First-principles data

FeCoGe2 [P21, #4]; PBEsol; mean distance between the germanium site and the 13 closest atoms: 2.639 Å
Sc2InGaO6 [P-3m1, #164]; PBE; atomic volume: 12.5 Å3/atom
Rb2Ba3Sr3 [R3m, #160]; PBE; formation energy: 0.13 eV atom⁻¹
PtNiCu2 [R-3m, #166]; PBEsol (remark: doubtful); average DOS within approximately ±0.2 eV of the Fermi level: 0.684 states/eV per atom
K2ClBr [P-1, #2]; HSE06@PBE; calculated band gap: 5.75 eV
6R-calcium disilicide; LAK; formation energy: -0.34 eV atom⁻¹; vs experiment: formation enthalpy -151 kJ/mol
Ti2GaAl [P4/mmm, #123], +4.5% uniaxial strain parallel to [110]; MACE-MPA-0 (machine-learned potential); atomic volume: 16.2 Å3/atom
ZrTiSi2 [Pmmn, #59], at 12 gigapascals; PBE; average DOS within approximately ±0.2 eV of the Fermi level: 0.356 states/eV per atom
MnAg3 [Pmm2, #25]; PBEsol; atomic volume: 16.2 Å3/atom
BAlSb2 [R3m, #160]; PET-OMAD-S (machine-learned potential); atomic volume: 23.1 Å3/atom
GeSSe, isolated sheet; rSCAN (remark: doubtful); ionization energy: 6.16 eV
ZrNbN2 [P4/mmm]; MACE-MPA-0 (machine-learned potential); atomic volume: 11.6 Å3/atom
rutile nickel difluoride [P42/mnm, #136], biaxially strained by +2.4% in the (001) plane; B3LYP; calculated band gap: 5.53 eV; vs experiment: unstrained NiF2 (P42/mnm): band gap 9.0 eV
CsRbSr2Cl6 [Amm2, #38], biaxially strained by +0.5% in the (001) plane; HSE06@PBE; calculated band gap: 6.61 eV
GeBiGaSe4 [I-4m2, #119]; PBEsol; formation energy: -0.21 eV atom⁻¹
α-quartz SiO2 [P3221], +2.4% biaxial strain in the (10-10) plane; non-SCC DFTB (tight binding); atomic volume: 12.9 Å3/atom; vs experiment: unstrained SiO2 (P3221): volume 12.56 Å³/atom (diffraction)
Ga2AlAs3 [P3m1, #156], biaxially strained by -2.25% in the (0001) plane, cell otherwise fixed; PBEsol; conduction-band effective mass: 0.07 m0
ZrSSe [P-6m2, #187]; LDA; atomic volume: 22.2 Å3/atom
CsCl-type ScRh; LDA; speed of sound (longitudinal, polycrystalline): 5.583 km s⁻¹; polycrystalline transverse sound velocity: 2.724 km s⁻¹; θ_D^el: 364.1 K; vs experiment: Debye temperature 409 K (CsCl type, calorimetric, extrapolated to 0 K)
CsCl-type nickel monoaluminide; MACE-MPA-0 (machine-learned potential); atomic volume: 12.0 Å3/atom; vs experiment: volume 11.96 Å³/atom (diffraction)
CrFeN2 [P-4m2, #115], same cell size and shape as VFeN2; r2SCAN; net magnetic moment μ: 0.55 μB/atom
HgPtO3 [Cmcm, #63], at 4 gigapascals; rev-vdW-DF2; calculated band gap: 0.00 eV
CdHgSe2 [R3m, #160]; LDA; calculated band gap: 0.00 eV
rock-salt BaS [Fm-3m]; LDA; atomic volume: 31.0 Å3/atom; vs experiment: volume 32.58 Å³/atom (diffraction)
hcp Fe [P63/mmc]; PBEsol; atomic volume: 9.8 Å3/atom; vs experiment: Fe (Im-3m): volume 11.77 Å³/atom (300 K, diffraction)
Na3TaSe4 [I-43m]; PBE; formation energy: -0.97 eV atom⁻¹
cadmium(II) selenide [P63/mmc, #194]; revPBE+D3(BJ); θ_D^el: 180.4 K; vs experiment: CdSe (P63mc): Debye temperature 181 K
InAl2As3 [P3m1]; PBE0; calculated band gap: 2.31 eV
Al4ZrC4 [P-3m1, #164], at 12 gigapascals; r2SCAN; relative volume change: -5.641 %
Be12Zr [I4/mmm, #139]; PET-OMAD-S (machine-learned potential); Hill-averaged shear modulus G_H: 116.7 GPa; E_Hill: 263.9 GPa; elastic stiffness coefficient c11: 323.1 GPa; elastic stiffness coefficient c12: 0.16 GPa; elastic stiffness coefficient c13: 44.09 GPa; elastic stiffness coefficient c33: 249.0 GPa
Ga3B3N5As [P3m1], at 2 GPa; rev-vdW-DF2; atomic volume: 10.0 Å3/atom
CuGaCl4 [P2/m, #10]; PBE+D3(BJ) (remark: without LO-TO splitting); highest Γ-point phonon frequency: 285 cm^-1